PBE run on B1 indium mononitride finished: volume = 13.2 Å³ per atom [measured: InN (P63mc): volume = 15.39 Å³/atom (diffraction)]
PET-OMat-S (machine-learned potential) run on otavite (cadmium(II) carbonate), (10-10)-plane biaxial strain: -1.2% finished: volume = 11.9 Å³ per atom [measured: unstrained CdCO3 (R-3c): volume = 11.39 Å³/atom (diffraction)]
PBEsol run on RuNiAl₂ (P4/mmm), (001)-plane biaxial strain: -0.8% finished: volume = 12.5 Å³ per atom
MACE-MPA-0 (machine-learned potential) run on NaKNb₂O₆ (R3) finished: volume = 13.4 Å³ per atom
PBEsol run on WIrCoAl (P4mm) finished: volume = 13.0 Å³ per atom
r²SCAN run on SnGe5 (I-4m2) finished: volume = 24.8 Å³ per atom
PBEsol run on Pt₅PdGe₂Si (Amm2), -1.5% [010] uniaxial strain finished: volume = 14.8 Å³ per atom
PBEsol run on ZrPtSi2 (Pmn21), -1.2% biaxial strain in the (001) plane finished: volume = 15.3 Å³ per atom
PBEsol run on HfZrN₂ (P-1) finished: volume = 11.6 Å³ per atom
r²SCAN run on Na₂BiAsSnS₆ (P3) finished: volume = 23.9 Å³ per atom
rigid-ion Morse (force field) run on SnSiO₄ (P2), -0.75% [010] uniaxial strain finished: volume = 15.9 Å³ per atom
SevenNet-0 (machine-learned potential) run on ScInAl₂O₆ (P-3m1), +2% [11-20] uniaxial strain finished: volume = 11.0 Å³ per atom